DFT results

Au$_{2}$NiSn in F-43m was studied in MACE-MPA-0 (machine-learned potential), where its volume equals 17.3 A^3/atom.

FeInGaO$_{4}$ in R3m was studied in r2SCAN meta-GGA (remark: not the ground state), where its magnetic moment equals 0.60 μ_B/atom.

Within GGA-PBE, MgZn$_{2}$S$_{2}$Se in P3m1 is found to have a directionally averaged hole effective mass (harmonic mean) of 0.369 m_0, a Hill shear modulus of 25.75 GPa, a Hill Young's modulus E$_{H}$ of 67.63 GPa, a C$_{11}$ of 102.1 GPa and a C$_{12}$ of 42.73 GPa.

A free-standing 2D crystal of stannic sulfide (SnS$_{2}$) was studied in HSE06@PBE, where its calculated E$_{g}$ equals 2.35 eV.

Within r2SCAN meta-GGA, a free-standing 2D crystal of GST-124 (GeSb$_{2}$Te$_{4}$) (+3% biaxial strain in its plane) (remark: doubtful) is found to have a conduction band minimum below the vacuum level of 4.63 eV.

Within GGA-PBE, Ge$_{3}$Si$_{11}$ in Imm2 (+3% uniaxial strain along [100]) (remark: doubtful: the gap is so narrow that the bands may be inverted) is found to have a conduction-band effective mass of 0.33 m_0.

Within r2SCAN meta-GGA, ZrPtGe in F-43m is found to have a conduction-band effective mass of 1.07 m_0.

IrPt7Si8 in Pm (+1.5% biaxial strain in the (100) plane) was studied in r2SCAN meta-GGA, where its volume equals 15.2 A^3/atom.

Within revPBE, MoRu$_{3}$ in P3m1 is found to have a calculated E$_{g}$ of 0.00 eV.

ordered W$_{0.5}$Mo$_{0.5}$S$_{0.5}$Se$_{1.5}$ in Cm was studied in GFN1-xTB (tight binding) (remark: without LO-TO splitting), where its highest optical phonon frequency at Γ equals 381 cm⁻¹.

VFe$_{4}$ZnO$_{8}$ in Imm2 was studied in PBE+U, where its ΔE$_{f}$ equals -1.79 eV atom⁻¹.

Within PET-OMat-S (machine-learned potential), NiFe in R-3m is found to have a volume of 11.2 A^3/atom. Experiment gives NiFe (P4/mmm) a volume of 11.49 Å³/atom (diffraction).